Computed values

Formula; Symmetry; Case; Functional; Remark; Result; measured
ordered Mg₀.₇₅Cd₀.₂₅O; Pm-3m; -1% equibiaxial strain in (001); BLYP; -; electron effective mass m* 0.24 m_e; -
wurtzite ZnS; P63mc; +2.25% uniaxial strain along [0001]; PBEsol; -; calculated direct gap E_g,dir 2.004 eV; unstrained ZnS (2H, P63mc): band gap = 3.91 eV (2 K, gap at Gamma)
scandium lutetium oxide ScLuO₃; P-3m1; -; PBE; -; electron effective mass m* 1.20 m_e; -
Sb₂OSe₂; P4/nmm; -2% [100] uniaxial strain; PBE+D4; -; average volume per atom 22.0 Å³/atom; -
ordered Sn₀.₃₇₅Si₀.₁₂₅Ge₀.₅; P-43m; -; WC; -; formation enthalpy 0.05 eV/atom; -
SnPt₂S₂Te₃Se; -; two-dimensional crystal, uniaxial ε = -2.4% along the shortest lattice translation; r²SCAN; -; "m_h* (harmonic average over directions) 0.576 m_e; elastic strain energy 5.454 meV/atom; uniaxial stress as force per unit width (positive for tension) -1.708 N/m"; -
Al₄PSb₂As; Pm; -; PBEsol; -; "crystal density 3.768 g/cm3; average nearest-neighbour interatomic distance 2.470 angstrom; unit-cell edge length a 5.837 angstrom; b-axis length 4.147 angstrom; unit-cell edge length c 8.327 angstrom; conventional-cell β 90.02 degrees"; -
CdSiMoO₆; P312; -; vdW-DF-C09; -; compression modulus 149 GPa; -
lithium iron nickel oxide Li₂FeNi₃O₈; R-3m; +2.25% equibiaxial strain in (0001); LDA; -; average volume per atom 9.1 Å³/atom; -
TaNbC2; P4/mmm; -; PET-OMat-S (machine-learned potential); -; compression modulus 300 GPa; -
GeScBiTe4; Cmme; -; PBEsol; -; formation enthalpy -0.41 eV/atom; -
Mn-Fe-Pt-Ni compound MnFePtNi₉; P4mm; -; PBE; -; "density of states within about 0.4 eV of the Fermi energy 1.089 states/eV per atom; DOS spin polarization near E_F -39.11 %; maximum local spin moment 3.161 μ_B"; -
tungsten carbide W₂C; Pbcn; -1.6% equibiaxial strain in (001); PBE; -; average volume per atom 12.4 Å³/atom; -
Ti4SSe7; -; sheet, on the lattice of Sn4SSe7; PBE; -; "average nearest-neighbour interatomic distance 2.497 angstrom; vertical distance between the top and bottom atoms 2.856 angstrom; mean distance between the titanium site and the 6 closest atoms 2.623 angstrom"; -
P₃Se₂S; P-3m1; -; PET-MAD-S 1.6 (machine-learned potential); -; lowest zone-centre optic mode frequency (negative when imaginary) 89.18 1/cm; -
lithium bismuth oxide LiBiO₃; R-3; -; LDA; doubtful; m_h* (harmonic average over directions) 3.804 m_e; -
3C-SiC; F-43m; +2.25% biaxial strain in the (110) plane; EDIP (force field); -; "elastic strain energy 15.82 meV/atom; average of the two in-plane principal stresses (tension taken as positive) 10.58 GPa"; -
LiInHf2O6; R3; -; SevenNet-0 (machine-learned potential); -; "C44 43.94 GPa; ν_H 0.293; polycrystalline longitudinal elastic wave velocity v_l 4.790 km s⁻¹; v_t (polycrystal) 2.590 km s⁻¹; Θ_D (elastic) 371.0 K"; -
gold aluminum oxide AuAlO₃; C2/c; -; PBEsol; -; "unit-cell edge length a 3.831 angstrom; b-axis length 10.35 angstrom; unit-cell edge length c 5.872 angstrom; crystal density 8.011 g/cm3; average nearest-neighbour interatomic distance 1.937 angstrom; conventional-cell β 104.4 degrees"; -
Ag-Cu-Sn compound Ag₄Cu₃Sn₃; Amm2; at 10 GPa; r²SCAN; -; density of states within about 0.2 eV of the Fermi energy 0.267 states/eV per atom; -
aluminum tantalum nitride Al₃Ta₃N₈; Pm; -; B3LYP; -; calculated energy band gap 3.48 eV; -
ZnTe; F-43m; -; bond-order (force field); -; average volume per atom 27.4 Å³/atom; volume = 28.08 Å³/atom (diffraction)
Si5C3; R3m; at 2 GPa; GFN1-xTB (tight binding); doubtful: it relaxed to a cell whose proportions differ from the given one's by over 8%; density of states within about 0.2 eV of the Fermi energy 0.308 states/eV per atom; -
Ge2CSe6; C222; -; PBE; -; average volume per atom 31.0 Å³/atom; -
zirconium platinum sulfide ZrPtS₄; P2/m; -1.6% equibiaxial strain in (100); PBE+D3(BJ); -; "elastic strain energy 4.755 meV/atom; average of the two in-plane principal stresses (tension taken as positive) -2.399 GPa"; -
Ca4Fe6ReO16; Fmm2; -; r²SCAN; -; maximum local spin moment 3.980 μ_B; -
L12 Pt₃Sn; Pm-3m; -; PW91; -; "density of states within about 0.2 eV of the Fermi energy 0.297 states/eV per atom; avg. Fermi velocity v_F 2.979 10⁵ m/s"; -
tantalum carbide TaC; P6₃/mmc; atoms initially in the NiAs-type arrangement; revPBE; -; average volume per atom 11.9 Å³/atom; TaC (Fm-3m): volume = 11.04 Å³/atom (diffraction)
hafnium tin oxide HfSn₃O₈; Cmmm; -; SevenNet-l3i5 (machine-learned potential); -; average volume per atom 11.2 Å³/atom; -
cobalt mercury carbide Co₃HgC; Pm-3m; -; PBE; -; calculated energy band gap 0.00 eV; -
cubic BaF2; Fm-3m; -; PBEsol; -; "crystal density 4.938 g/cm3; average nearest-neighbour interatomic distance 2.675 angstrom; unit-cell edge length a 6.178 angstrom; mean distance between the barium site and the 8 closest atoms 2.675 angstrom"; density = 4.89 g/cm³ (fluorite, single crystal), a = 6.19 Å
Mo-Co compound MoCo₂; Fd-3m; -; SevenNet-0 (machine-learned potential); -; lowest zone-centre optic mode frequency (negative when imaginary) 40.33 1/cm; -